Simulation summary

| Formula | Symmetry | Case | measured | Functional | Result |
|---|---|---|---|---|---|
| RbMg4Sb3 | P4/mmm | - | - | DD-RSH-CAM | calculated smallest direct gap 1.745 eV |
| Mg4S2SeTe | P3m1 | -2% biaxial strain parallel to (0001) | - | HSE06@PBE | calculated smallest direct gap 2.056 eV |
| C6Cl2N2S4 | P21/c | at 8 GPa | - | DFT (LDA) | calculated smallest direct gap 0.534 eV |
| butter of arsenic (AsCl3) | R-3 | under 3 GPa pressure | - | B1WC | calculated smallest direct gap 4.646 eV |
| NaHg2GaS4 | I-42m | +2.25% biaxial strain in the (001) plane | - | DFT (LDA) | calculated smallest direct gap 0.680 eV |
| Bi2ZnK2Rb2 | R-3m | lattice fixed to that of Cs2K2ZnBi2 | - | DFT-HSE06 | calculated smallest direct gap 0.909 eV |
| Cu6SnMoS8 | F-43m | at 8 GPa | - | LC-ωPBE | calculated smallest direct gap 6.646 eV |
| SnHfCa3O7 | I4mm | - | - | evGW0@r²SCAN | calculated smallest direct gap 5.620 eV |
| C6Al2Cl10N2S4 | P-1 | - | - | vdW-DF3-opt2 | calculated smallest direct gap 0.801 eV |
| delta-tripotassium hexafluoroaluminate | - | -1% biaxial strain parallel to (001) | - | DFT-HSE06 | calculated smallest direct gap 8.649 eV; total energy per atom referenced to zero strain 1.681 meV per atom; avg. in-plane stress (+ = tension) -1.104 GPa |
| orthorhombic caesium lead bromide | - | under biaxial strain of -1.5% in the (010) plane, other dimensions fixed | - | HSE06@PBE | calculated smallest direct gap 3.755 eV |
| Mg4HgS2Te3 | Cm | - | - | SCAN0 | calculated smallest direct gap 2.948 eV |
| BiPbRb | P63mc | - | - | DFT-r2SCAN | calculated smallest direct gap 0.483 eV |
| Sc2SeTe2 | R-3m | +2.4% biaxial strain parallel to (0001) | - | r²SCAN+rVV10 | calculated smallest direct gap 1.264 eV |
| huntite-type Al3YB4O12 | - | - | optical gap = 7.5 eV (ultraviolet transmission cutoff) | HLE17 | calculated smallest direct gap 6.261 eV |
| SnSr3Te4 | Pmm2 | under uniaxial strain of -1% in the [001] direction | - | DFT-HSE06 | calculated smallest direct gap 1.274 eV; total energy per atom referenced to zero strain 0.486 meV per atom; tension-positive uniaxial stress -0.408 GPa |
| Sr5N2Se2 | C2/m | - | - | DFT-HSE06 | calculated smallest direct gap 1.701 eV; direction-averaged hole mass mh (harmonic mean) 1.643 mₑ |
| perovskite yttrium orthoscandate | - | under uniaxial strain of -2% in the [001] direction | - | evGW0@r²SCAN | calculated smallest direct gap 7.318 eV; median energy of optical excitations 11.31 eV |
| ZnMg2Se2Te | I-4m2 | under +3.38% shear between [100] and [001] | - | evGW@r²SCAN | calculated smallest direct gap 3.410 eV |
| PdPt5S12 | C2/m | - | - | HSE06+D3(BJ) | calculated smallest direct gap 1.391 eV |
| BaCs2F4 | I4/mmm | lattice fixed to that of Cs2SrF4 | - | DFT-HSE06 | calculated smallest direct gap 7.272 eV |
| GaAl4NP4 | Imm2 | - | - | DFT-PBEsol | calculated smallest direct gap 0.552 eV |
| Cd4Hg2S3Se3 | P3m1 | - | - | DFT-HSE06 | calculated smallest direct gap 0.973 eV |
| ScAgF4 | P4/mmm | - | - | DFT-HSE06 | calculated smallest direct gap 4.793 eV; median energy of optical excitations 12.15 eV |
| Ga4InN5 | Cm | - | Ga4InN5 (alloy, P63mc): band gap = 2.66 eV (film, 45 nm, band-edge photoluminescence peak) | PBEsol+D3(BJ) | calculated smallest direct gap 1.048 eV |
| Sn4PtNiFe2Nb4 | I-4 | - | - | AM05 | calculated smallest direct gap 0.798 eV |
| α-cristobalite germanium(IV) oxide | - | under uniaxial strain of -0.8% in the [110] direction | unstrained GeO2 (rutile, P42/mnm): band gap = 4.68 eV (10 K, optical absorption) | GW (G₀W₀@PBEsol) | calculated smallest direct gap 6.004 eV |
| GeZnSi2O6 | P3m1 | - | - | DFT-HSE06 | calculated smallest direct gap 2.335 eV |
| cadmium hexafluorozirconate (CdZrF6) | P-31c | -1.5% biaxial strain parallel to (0001) | - | TM | calculated smallest direct gap 5.983 eV |
| KCN5O2 | P21/c | - | - | HSE12 | calculated smallest direct gap 4.693 eV |
| Pb2MgZnSe4 | Pm | - | - | DFT (LDA) | calculated smallest direct gap 1.712 eV |
| C8H6O2 | P21/c | - | - | PBE0 | calculated smallest direct gap 4.378 eV |